Simulation summary

When Bi₅SiS₄ in #87 is calculated with DFT (PBEsol), the formation energy is -0.10 eV/atom.
When C₂₀H₈N₂S₄ in #4 (at 4.5 GPa) is calculated with rev-vdW-DF2, the hole mass (harmonic mean over directions) is 1.354 m_e.
We ran r2SCAN+D3(BJ) on HfTiVTe₆ in #156 and found that its formation energy is -0.73 eV/atom.
We ran DFT (r2SCAN) on cubic HfO₂ in #225 and found that its Poisson's ratio (Hill average) is 0.303, its longitudinal speed of sound in a polycrystal is 6.345 km/s, its transverse speed of sound in a polycrystal is 3.373 km/s and its elastic Debye temperature is 507.8 K. Experiment gives HfO2 (P21/c) a Debye temperature of 484 K (polycrystal, from elastic constants, from sonic-resonance elastic moduli). Experiment gives HfO2 (phase not stated) a Poisson's ratio of 0.2.
We ran HSEsol on NbCoCu₄ in #216 (biaxial ε∥ = -3%, (001) plane) and found that its volume is 11.6 Å³/atom.
When L1₁-ordered PtCu (biaxial ε∥ = +1.6%, (10-10) plane) is calculated with BLYP, the calculated band gap is 0.00 eV.
When Mg5ZnS4Te2 in P3m1 is calculated with CAM-B3LYP, the calculated band gap is 4.41 eV.
We ran HSE06+D3 on C₁₀H₆Se₂ in #2 and found that its volume is 12.2 Å³/atom. When C10H6Se2 (P-1) is measured, the volume is 12.25 Å³/atom (298 K, diffraction).
When KCN5O2 in Cc (-1.5% biaxial strain in the (001) plane, other dimensions held) is calculated with hybrid DFT (HSE06) (remark: doubtful), the hole mass (harmonic mean over directions) is 2.781 m_e.
We ran MACE-MPA-0 (machine-learned potential) on Ni₉PdSn₂ in #123 (remark: without LO-TO splitting) and found that its highest zone-center phonon frequency is 240 cm-1.
We ran MS-PBEl on AuCu₂GaS₄ in #121 (biaxial ε∥ = +2%, (001) plane) and found that its reflectance at 589 nm is 4.703 %, its refractive index at 589 nm is 1.464, its extinction coefficient at 589 nm is 0.272, its refractive index at 193 nm is 2.147 and its extinction coefficient at 193 nm is 1.376.
We ran hybrid DFT (HSE06) on Sr2AgAuBi2 in P-4m2 (+1% uniaxial strain along [100]) and found that its volume is 30.6 Å³/atom.